Calculated properties

## Sc2InAuO6 [P-1, No. 2]
PBEsol results
aggregate shear-wave velocity VS: 3.146 km/s
Debye temperature from elastic constants: 462.8 K

## Zr6CuSi2 [P-62m, No. 189]
HSE06 results
computed electronic band gap: 0.0 eV

## LiRhF6 [R-3, No. 148]
r2SCAN results
remark: doubtful: two programs disagree under PBEsol
volume per atom: 12 A^3/atom
observed: volume = 12.33 Å³/atom (diffraction)

## Al2BP2As [P3m1, No. 156], (0001)-plane biaxial strain: -0.5%
PET-MAD-S 1.6+D3(BJ) (machine-learned potential) results
volume per atom: 18 A^3/atom

## La2Zn3Ge [Pmm2]
SOGGA11 results
E_form: -0.6 eV per atom

## GeAs2Te4 [R-3m, No. 166], (0001)-plane biaxial strain: -1.2%
rVV10 results
volume per atom: 29 A^3/atom

## ε-Ti2N, under uniaxial strain of +1.5% in the [110] direction, other dimensions fixed
PET-OMat-S (machine-learned potential) results
remark: without LO-TO splitting
highest phonon wavenumber at q = 0 (without LO–TO splitting): 614 cm⁻¹

## LiRhF4 [Cmmm, No. 65]
PBEsol results
volume per atom: 11 A^3/atom

## MgGeP2 [P-4m2, No. 115]
PET-OMat-S (machine-learned potential) results
volume per atom: 23 A^3/atom

## LiBrF4 [I-4, No. 82]
r²SCAN+D3(BJ)-ATM results
volume per atom: 15 A^3/atom

## Ba2AgAuO4 [C2/m, No. 12], shear strain of +1.12% between the [100] and [001] directions
r2SCAN results
lowest zone-center optical phonon frequency (negative if imaginary): 40.80 cm⁻¹

## ordered AlP0.5Sb0.5 [R3m, No. 160], under an applied pressure of 2 GPa
rSCAN results
computed electronic band gap: 0.6 eV